DFT results

* HfO$_3$Sr (space group R3m), at 10 GPa: B3LYP calculated lowest direct band-gap energy E$_{dir}$ 6.064 eV; vs lab value: HfO3Sr (Pnma): band gap 6.1 eV (film, spectroscopic ellipsometry)
* Ga4AlP5 (space group Cm): WC calculated lowest direct band-gap energy E$_{dir}$ 1.776 eV
* weberite-type Gd$_3$O$_7$Ta (space group C222$_1$): PBE+U magnetic moment per atom 1.9 μB/atom
* SmPd2Ga2 (space group I4/mmm), -0.8% uniaxial strain along [100]: GGA-PBE average volume per atom 20 Å³ per atom; vs lab value: unstrained SmPd2Ga2 (I4/mmm): volume 18.52 Å³/atom (298 K, diffraction)
* Co$_4$PSn (space group P$\bar{6}$m2), at 4 GPa: GGA-PBE a-axis lattice constant 4.035 Å, lattice constant c 5.074 Å, ρ$_{calc}$ 8.946 g/cc, average nearest-neighbor distance 2.358 Å, shortest Sn nearest-neighbour distance 2.330 Å, longest center-to-vertex distance in the Sn coordination polyhedron 2.682 Å
* PtCuAl4 (space group P4/mmm), at 6 GPa: GGA-PBE density of states within about 0.2 eV of the Fermi energy 0.340 states/eV per atom
* Mo$_4$STe$_7$ (space group P3m1): rev-vdW-DF2 average volume per atom 24 Å³ per atom
* Ba$_2$O$_8$Ti$_3$Y (space group P4/mmm), under +4.5% shear between [001] and [100]: PET-OMAD-S (machine-learned potential) energy relative to the unstrained structure 7.654 meV/atom, shear stress component 4.332 GPa
* pseudobrookite-type MgO$_5$Ti$_2$, ε$_{biax}$ = +1% in the (100) plane: GFN1-xTB (tight binding) (remark: doubtful) CBM effective mass 2.25 m_0
* CuKO (space group I4/mmm): GGA-PBEsol average volume per atom 19 Å³ per atom; vs lab value: volume 19.82 Å³/atom (diffraction)
* In2AlN3 (space group Imm2), -1.2% uniaxial strain along [001]: GGA-PBEsol a-axis lattice constant 3.375 Å, b 10.21 Å, lattice constant c 4.730 Å, ρ$_{calc}$ 6.089 g/cc, average nearest-neighbor distance 1.980 Å, shortest Al nearest-neighbour distance 1.885 Å
* CdSiO3 (space group Cm), on the lattice of ZnSiO3: r²SCAN CBM effective mass 0.34 m_0
* C$_2$SiZr (space group P6$_3$mc), -3% equibiaxial strain in (10$\bar{1}$0), other strain components zero: HSE06@PBE (remark: doubtful: the k-points may have missed a band edge, or a crossing of bands) calculated lowest direct band-gap energy E$_{dir}$ 1.331 eV
* orthorhombic Se$_2$Si, ε$_{biax}$ = +0.5% in the (100) plane: HSE06@PBE calculated bandgap energy 2.6 eV; vs lab value: unstrained Se2Si (phase not stated): band gap 2.4 eV
* hexagonal B$_2$Hf, ε$_{biax}$ = +0.8% in the (0001) plane: LDA density of states within about 0.2 eV of the Fermi energy 0.103 states/eV per atom, energy relative to the unstrained structure 2.398 meV/atom, mean in-plane normal stress in the tension-positive convention 4.957 GPa
* Hg4SeTe3 (space group P3m1): SevenNet-l3i5 (machine-learned potential) B$_0$ 35 GPa